DFT results

Within r2SCAN meta-GGA, Be2Nb (space group P6_3/mmc, hexagonal) is found to have a volume per atom of 11.6 Å^3/atom.
PbSO4 (space group I4_1/a, tetragonal) was studied in r2SCAN meta-GGA, where its volume per atom equals 13.2 Å^3/atom.
NiSeS (space group P2/m, monoclinic) was studied in r2SCAN meta-GGA, where its volume per atom equals 17.3 Å^3/atom.
Within r2SCAN meta-GGA, Sr2Sb2O2S3 (space group P2/c, monoclinic) is found to have a volume per atom of 22.4 Å^3/atom.
Within r2SCAN meta-GGA, Al3La2Li (space group P6_3/mmc, hexagonal) is found to have a volume per atom of 22.8 Å^3/atom.
Within r2SCAN meta-GGA, Mn2Li2O5 (space group P-1, triclinic) is found to have a volume per atom of 9.0 Å^3/atom.
AlAgTe2 (space group Pna2_1, orthorhombic) was studied in r2SCAN meta-GGA, where its volume per atom equals 30.8 Å^3/atom. Measurements on AlAgTe2 (I-42d) find a volume of 29.31 Å³/atom (diffraction).
Within r2SCAN meta-GGA, AlCoCu2S4 (space group P-4m2, tetragonal) is found to have a volume per atom of 17.9 Å^3/atom.
PbKCl5 (space group I4mm, tetragonal) was studied in r2SCAN meta-GGA, where its volume per atom equals 58.5 Å^3/atom.
BaB2F8 (space group C2/m, monoclinic) was studied in r2SCAN meta-GGA, where its volume per atom equals 12.6 Å^3/atom. Measurements on it find a volume of 12.61 Å³/atom (200 K, diffraction).
Within r2SCAN meta-GGA, Au2TbSi2 (space group I4/mmm, tetragonal) is found to have a volume per atom of 18.4 Å^3/atom.
Tl2K4SCl4 (space group P4/mnc, tetragonal) was studied in r2SCAN+rVV10, where its volume per atom equals 29.0 Å^3/atom.
Within r2SCAN meta-GGA, MgAg2Te2 (space group P-3m1, trigonal) is found to have a volume per atom of 25.3 Å^3/atom.
BiScF6 (space group Imma) was studied in DFT (PBE), where its volume per atom equals 24.7 Å^3/atom.
Within r2SCAN meta-GGA, Hf3AlN (space group Cmcm) is found to have a volume per atom of 16.6 Å^3/atom.
Within r2SCAN+rVV10, α-LaB3O6 (spin-unpolarized) is found to have a volume per atom of 10.4 Å^3/atom. Experimentally, LaB3O6 (C2/c) has a volume of 10.60 Å³/atom (diffraction).
Sn2Ga2SrK (space group P6_3/mmc, hexagonal) was studied in r2SCAN meta-GGA, where its volume per atom equals 30.6 Å^3/atom.
Within r2SCAN meta-GGA, VFe2O4 (space group Imm2, orthorhombic) is found to have a volume per atom of 10.5 Å^3/atom.
Within DFT (PBE), Cs3Cl4 (space group P4/mmm) is found to have a volume per atom of 50.8 Å^3/atom.
Within r2SCAN meta-GGA, ZnPt3Y2 (space group Pmc2_1, orthorhombic) is found to have a volume per atom of 19.5 Å^3/atom.
Within r2SCAN+rVV10, IrAsS (space group Pca2_1, orthorhombic) is found to have a volume per atom of 16.2 Å^3/atom.
Within r2SCAN meta-GGA, HfSi (space group Pm-3m, cubic) is found to have a volume per atom of 17.5 Å^3/atom. Experimentally, HfSi (Pnma) has a volume of 16.97 Å³/atom (diffraction).
Within r2SCAN meta-GGA, half-Heusler CoHfSb (space group F-43m, cubic) is found to have a volume per atom of 18.3 Å^3/atom.
Within r2SCAN meta-GGA, V2YSr3O8 (space group P4mm, tetragonal) is found to have a volume per atom of 12.9 Å^3/atom.